Formula  Symmetry  System  Theory  B0 [GPa]  experiment
GaCdHg2CuTe5  C2221, No. 20  -  r2SCAN+rVV10  48  -
MgLa3Sb5  P63/mcm, No. 193  -  r2SCAN  59  -
Pt2FeKO6  P-31m, No. 162  -  r2SCAN+U  56  -
Cu2RaO4  Fmmm, No. 69  -  r2SCAN+U  63  -
BaLiN  P4/nmm, No. 129  -  r2SCAN+rVV10  43  -
CdBiBa2O6  Fm-3m, No. 225  -  r2SCAN  112  -
Ga12Zn5O2N14  Pnnm, No. 58  -  r2SCAN  166  -
LiGaAl2GeAs4  R3m  -  r2SCAN  54  -
WSiTe  P4/nmm, No. 129  -  r2SCAN+D4  67  -
ReTaB4  P-6m2, No. 187  -  r2SCAN  304  -
Ru8Zn3Te19  Cmc21, No. 36  -  r2SCAN+rVV10  101  -
MgEuSr2Si2O8  P2/c, No. 13  -  r2SCAN  111  -
Ba2Sr3Rh2Pd2Ge4H5F  Imm2  -  PBEsol  57  -
Ta4SrO8  Cm, No. 8  -  r2SCAN  187  -
vanadium dioxide fluoride  Pbam, No. 55  -  r2SCAN+U  25  -
GaZnEuSi5As2  P-3m1, No. 164  -  r2SCAN  77  -
Pd8Ge  Cmmm, No. 65  -  r2SCAN  172  -
HgCu2O4  I41/a, No. 88  -  r2SCAN+U  142  -
VTl5O5  P1, No. 1  ISPIN = 1  r2SCAN+rVV10  27  -
Ba2CrOsO6  Fm-3m  -  r2SCAN  175  -
Sr2OBr2  Ibam, No. 72  -  r2SCAN  35  -
Nb4EuSr2O8Te  P21/m, No. 11  -  r2SCAN  119  -
CdAs4  P21/c, No. 14  -  r2SCAN+rVV10  55  -
SiB4O8  Pba2  -  r2SCAN  148  -
scandium orthoborate  P21/c, No. 14  -  r2SCAN  184  ScBO3 (R-3c): bulk modulus 166 GPa (synchrotron powder XRD in a diamond anvil cell at room temperature)
Mn2Fe3Ni3  R-3m  -  r2SCAN  163  -
SnZnHgS4  I-4, No. 82  -  r2SCAN+rVV10  38  -
Nb2Ti  P-3m1, No. 164  -  r2SCAN+rVV10  146  -
GaInK2S4  C2/c, No. 15  -  r2SCAN  30  -
Ni2YSi2  I4/mmm, No. 139  -  r2SCAN  146  -
GeAs2Te2Se2  R-3m, No. 166  -  r2SCAN+D4  38  -
HfScB4  C2/m, No. 12  -  PBEsol  231  -